Simulation summary

Br1 Cs2 F2 I1 in I4mm, No. 107
functional: HSE06
calculated least direct gap: 3.34 eV

Bi1 K1 O6 Ti2 in R3, No. 146
functional: HSE06
calculated least direct gap: 4.14 eV
calculated band gap with spin-orbit coupling: 3.87 eV
lab value: K0.5Bi0.5TiO3 (alloy, P4mm): optical gap 3.01 eV (ceramic, direct, (αhν)^2 plot, UV-visible Tauc plot), optical gap 3.01 eV (ceramic, direct, UV-visible)

Ba1 Be1 La2 O5 in I4/mcm, No. 140
functional: HSE06
calculated least direct gap: 5.11 eV

N1 O1 P1 in Pna2<sub>1</sub>, No. 33
functional: HSE06
calculated least direct gap: 6.72 eV

O8 P2 Sr1 Th1 in P-1, No. 2
functional: r²SCAN
calculated least direct gap: 5.18 eV

Br4 Rb1 Tl3 in Im-3m, No. 229
functional: HSE06
calculated least direct gap: 2.63 eV

Sb(SO4)Cl in P-1
functional: r2SCAN+rVV10
calculated least direct gap: 4.43 eV

Pr2ScIrO6 in P21/c
functional: HSE06
remark: 4f levels left out
calculated least direct gap: 3.66 eV

Ho2 S2 Se1 in Immm, No. 71
functional: HSE06
remark: 4f levels left out
calculated least direct gap: 3.01 eV

Sn3SeS2 in P31
functional: HSE06
calculated least direct gap: 0.37 eV
calculated band gap with spin-orbit coupling: 0.32 eV

Be1 I4 Li1 Na1 in I-4, No. 82
functional: r2SCAN+rVV10
calculated least direct gap: 4.84 eV

Bi2 Sn2 Te5 in P-3m1, No. 164
functional: HSE06
calculated least direct gap: 0.70 eV

K1 P2 Pd1 Rb1 in Cmcm, No. 63
functional: HSE06
calculated least direct gap: 1.99 eV

RbSnF3 in R3c
functional: HSE06
calculated least direct gap: 5.17 eV

K2 Pd3 Te4 in R-3m, No. 166
functional: HSE06
calculated least direct gap: 0.99 eV

Ag1 Nb1 O3 in Ima2, No. 46
functional: r²SCAN
calculated least direct gap: 2.32 eV
lab value: Ag1 Nb1 O3 (Pbcm): band gap 2.8 eV (polycrystal, UV-vis absorption)